With vdW-DF, we obtain for PdY in Cmcm (remark: without LO-TO splitting) a top optical phonon of 158 cm-1.

With DFT-PBEsol, we obtain for HfRb$_{2}$Cl$_{2}$I$_{4}$ in C2/m a mean electronic relative permittivity of 4.019 and a long-wavelength refractive index (mean over directions) of 2.005.

With DFT-HSE06, we obtain for TiAgNaRb$_{2}$Se$_{4}$ in C222 a calculated smallest direct gap of 2.360 eV.

With DFT-r2SCAN, we obtain for Ag$_{4}$PtPdY$_{6}$ in I4/mmm a density of 7.649 g/cm³, a mean distance to the nearest neighbour of 3.074 Å, a lattice constant a of 5.035 Å, a lattice constant c of 21.69 Å, a mean distance from Pd to its 8 nearest neighbours of 3.033 Å and a mean distance from Pt to its 8 nearest neighbours of 3.033 Å.

With DFT-r2SCAN, we obtain for Sn$_{2}$CdSe$_{2}$Te in P3m1 a lattice constant a of 4.288 Å, a lattice constant c of 10.39 Å, a density of 6.375 g/cm³, a mean distance to the nearest neighbour of 2.961 Å, a shortest distance from Sn to its first shell of neighbours of 2.965 Å and a longest distance from Sn to its first shell of neighbours of 3.108 Å.

With DFT-PBEsol, we obtain for SnPbSc$_{2}$O$_{6}$ in R3 ((0001) plane strained biaxially by +3%, remaining dimensions unchanged) a calculated band gap of 2.18 eV.

With DFT-r2SCAN, we obtain for Ca2Sb2O7 in P-1 a volume of 14.9 Å³/atom. Experiment gives Ca2Sb2O7 (Fd-3m) a volume of 12.27 Å³/atom (diffraction).

With DFT-HSE06, we obtain for AlInPAs in Pmc2$_{1}$ a calculated smallest direct gap of 1.930 eV.